DFT results

Q: What does r2SCAN+U give for chromium zirconium tin oxide (CrZrSnO6) in #102?
A: The first moment of the normalized chromium partial phonon density of states is 321 cm^-1, the first moment of the normalized zirconium partial phonon density of states is 199 cm^-1, the first moment of the normalized tin partial phonon density of states is 201 cm^-1 and the first moment of the normalized oxygen partial phonon density of states is 438 cm^-1.

Q: What does r2SCAN give for TiAsTe in #71?
A: The √⟨u_a²⟩ of Te at 298 K is 0.073 Å, the rms displacement of Te along the b axis at 298 K is 0.069 Å and the Te c-axis RMS displacement at 298 K is 0.069 Å.

Q: What does r2SCAN+U give for CeMn(AsO4)2 in #119 (absolute temperature 300 K)?
A: The frequency at 50% cumulative lattice thermal conductivity is 69 cm^-1 and the frequency at 90% cumulative lattice thermal conductivity is 261 cm^-1.

Q: What does r2SCAN with spin–orbit coupling give for barium magnesium germanide (BaMg2Ge2) in #139 (remark: The undoped crystal's own electrons and holes change the coefficient by 10 μV/K or more up to 10²⁰ per cm³ at 300 K, up to 10²¹ at 600 K and up to 10²¹ at 900 K, and the second set's often at heavier doping and lower temperature too. Those values, of which some even have their sign reversed, hang on the overlap, and on giving electrons and holes the same relaxation time. r2SCAN can close a real gap. HSE06 gives these bands no gap)?
A: The number density of carriers of each sign without doping at room temperature is 4.3e+20 cm^-3, the number density of carriers of each sign without doping at 600 K is 5e+20 cm^-3 and the number density of carriers of each sign without doping at 900 K is 6.2e+20 cm^-3.

Task: estimate the r2SCAN+rVV10 result for lead tin telluride (PbSnTe2) in #166 (absolute temperature 300 K).
Answer: κL 1.1 W/(m K), kL (no isotope scattering) 1.1 W/(m K), lattice contribution to the thermal conductivity with 100 nm grains 1.1 W/(m K), phonon thermal diffusivity Dph 0.92 mm²/s, isochoric volumetric heat capacity 1.24 MJ/(m³ K) and anharmonic linewidth/frequency (heat-capacity-weighted, %) 6.5
Experiment gives Pb0.5Sn0.5Te (alloy, Fm-3m) a thermal conductivity of 0.77 W/(m K) (295 K, less the electrons' part).

Task: estimate the r2SCAN and HSE06 result for PdS2O7 in #14.
Answer: static dielectric constant ε0 6

Task: estimate the r2SCAN and HSE06 result for barium silver ruthenium fluoride (BaAg2RuF8) in #10.
Answer: static dielectric constant ε0 8

Q: What does r2SCAN give for calcium titanium oxide (Ca2TiO4) in #70 (absolute temperature 300 K)?
A: The cubic force at classical thermal amplitudes (% of harmonic) is 16, the four-phonon percentage of the total scattering rate of heat-carrying phonons is 6 and the tunnelling contribution as a percentage of thermal conductivity is 11.

Task: estimate the r2SCAN+rVV10 result for sodium magnesium antimonide (NaMgSb) in #129 (absolute temperature 300 K).
Answer: cutoff frequency for 50% of the phonon heat transport in 100 nm grains 58 cm^-1 and cutoff frequency for 90% of the phonon heat transport in 100 nm grains 235 cm^-1

Task: estimate the r2SCAN+U result for zinc cobalt oxide (ZnCo4O8) in #12 (absolute temperature 600 K).
Answer: frequency at 50% cumulative lattice thermal conductivity 176 cm^-1 and frequency at 90% cumulative lattice thermal conductivity 377 cm^-1

Q: What does r2SCAN with spin–orbit coupling give for conduction electrons in potassium neodymium telluride (KNdTe2) in #166?
A: The thermoelectric power (TEP) at room temperature with doping of 1e+18 per cubic centimetre is -526 μV K⁻¹, the thermoelectric power (TEP) at room temperature with doping of 1e+19 per cubic centimetre is -330 μV K⁻¹, the thermoelectric power (TEP) at room temperature with doping of 1e+20 per cubic centimetre is -150 μV K⁻¹ and the thermoelectric power (TEP) at room temperature with doping of 1e+21 per cubic centimetre is -43 μV K⁻¹.

Task: estimate the r2SCAN result for MAX-phase Zr2InN (absolute temperature 600 K).
Answer: frequency at 50% cumulative lattice thermal conductivity 104 cm^-1 and frequency at 90% cumulative lattice thermal conductivity 183 cm^-1

Task: estimate the r2SCAN result for LaAlTeO6 in P-31c (at 300 K).
Answer: median MFP of heat-carrying phonons 25 nm, thermal-conductivity-weighted median phonon group velocity 2.9 km s⁻¹ and median τph (heat carriers) 9.4 ps

Task: estimate the r2SCAN+rVV10 result for gallium bismuth arsenide (Ga4BiAs3) in #38.
Answer: vibrational free energy F_vib at T = 50 K 29 meV per atom, vibrational free energy F_vib at T = 100 K 25 meV per atom, vibrational free energy F_vib at T = 200 K 4 meV per atom, vibrational free energy F_vib at T = 298 K -28 meV per atom, vibrational free energy F_vib at T = 600 K -168 meV per atom and vibrational free energy F_vib at T = 1000 K -414 meV per atom

Task: estimate the HSE06 with spin–orbit coupling result for holes in the valence band of niobium nickel arsenide (NbNiAs) in #62.
Answer: thermoelectric power (TEP) at 900 K with doping of 1e+18 per cubic centimetre 3 μV K⁻¹, thermoelectric power (TEP) at 900 K with doping of 1e+19 per cubic centimetre 4 μV K⁻¹, thermoelectric power (TEP) at 900 K with doping of 1e+20 per cubic centimetre 10 μV K⁻¹ and thermoelectric power (TEP) at 900 K with doping of 1e+21 per cubic centimetre 47 μV K⁻¹

Task: estimate the r2SCAN result for copper beryllium gallium sulfide (CuBe2GaS4) in #121.
Answer: Cu c-axis RMS displacement at 298 K 0.098 Å, rms displacement of Cu perpendicular to c at 298 K 0.102 Å, Be c-axis RMS displacement at 298 K 0.092 Å, rms displacement of Be perpendicular to c at 298 K 0.092 Å, Ga c-axis RMS displacement at 298 K 0.077 Å and rms displacement of Ga perpendicular to c at 298 K 0.082 Å